DFT results

Compound  Symmetry  Case  Method  Remark  K0 [GPa]  lab value
α-caesium lead chloride  -  -  RPBE  -  18  bulk modulus = 20.5 GPa (cubic perovskite, single crystal, 323 K, adiabatic, Hill average from single-crystal elastic constants, ultrasonic pulse)
RuBiO3  R3c, no. 161  -  MACE-MPA-0 (machine-learned potential)  -  123  -
GaAs (gallium monoarsenide)  P63mc, no. 186  in the unit cell of InAs  GFN1-xTB (tight binding)  -  26  unstrained GaAs (F-43m): bulk modulus = 76.9 GPa (extrapolated to 0 K)
wurtzite zinc telluride  P63mc, no. 186  -  PBE+D3(BJ)  -  50  ZnTe (zincblende, F-43m): bulk modulus = 51 GPa
InAl3Sb2As2  Amm2  -  PBE+D4  -  58  -
Fe (elemental iron)  Fm-3m, no. 225  -  SCAN  doubtful  345  Fe (Im-3m): bulk modulus = 160 GPa (approximate value)
CdHg2Se3  P3m1  -  Stillinger-Weber (force field)  -  52  -
ordered Ga0.5In0.5Sb  P3m1, no. 156  -  DFT-PBE  -  40  -
chalcopyrite ZnSiP2  I-42d  -  CHGNet 0.3.0 (machine-learned potential)  -  54  bulk modulus = 97.5 GPa (powder)
rocksalt zirconium(III) nitride  Fm-3m, no. 225  -  DFT (LDA)  -  280  bulk modulus = 249 GPa (cubic rocksalt)
K3SbTe4  R3c, no. 161  -  PET-OMAD-S+D3(BJ) (machine-learned potential)  doubtful  25  -
Ga2InP3  P63mc, no. 186  -  GFN1-xTB (tight binding)  -  72  -
TiBiO3  R3m, no. 160  -  DFT-PBEsol  -  175  -
TaSbO5  P2/m  -  MACE-MPA-0 (machine-learned potential)  -  176  -
SnO2 (tin(IV) oxide)  P3221, no. 154  -  MACE-MPA-0 (machine-learned potential)  -  5  SnO2 (P42/mnm): bulk modulus = 212.3 GPa (adiabatic)
SnMgS2  P4/mmm, no. 123  -  MACE-MPA-0 (machine-learned potential)  -  55  -
GaAlSb2  Ima2  -  PET-OMat-S (machine-learned potential)  -  48  -
rocksalt indium monoarsenide  -  -  MACE-MPA-0 (machine-learned potential)  -  63  bulk modulus = 40.6 GPa (rock-salt, high-pressure phase, extrapolated to zero pressure, EDXD)
C  Fd-3m  -  DFT (r2SCAN)  -  456  bulk modulus = 443 GPa (diamond)
TaNb3  Fm-3m  -  DFT-PBE  -  180  -
InAlPSb  P-4m2  -  WC  -  60  -
In2CdMgSc2O8  Pm, no. 6  -  MACE-MPA-0 (machine-learned potential)  -  117  -
KMgAs  P63mc  -  PET-OMat-S (machine-learned potential)  -  24  -
CoRuAl2  Fm-3m  -  DFT (r2SCAN)  -  208  -
Al  Fm-3m  -  SCAN  -  79  bulk modulus = 70 GPa (approximate)
AlCa3N3  P4/mmm, no. 123  -  MACE-MPA-0 (machine-learned potential)  -  74  -
cubic perovskite potassium trifluoromagnesate  -  -  PET-OMat-S (machine-learned potential)  -  67  bulk modulus = 75.6 GPa (perovskite, single crystal, 298 K, adiabatic, ultrasonic pulse)
polar orthorhombic zirconium(IV) oxide  -  -  PET-OMat-S (machine-learned potential)  -  191  ZrO2 (phase not stated): bulk modulus = 212 GPa
GaInCu2O4  P-3m1, no. 164  -  WC  -  150  -
Cu5CoPdMn  Pmm2, no. 25  -  PET-OMat-S (machine-learned potential)  -  139  -
ZrGeSi2O8  Pm, no. 6  -  SevenNet-0 (machine-learned potential)  -  238  -
ordered HgS0.625Se0.375  P3m1, no. 156  -  Stillinger-Weber (force field)  -  62  -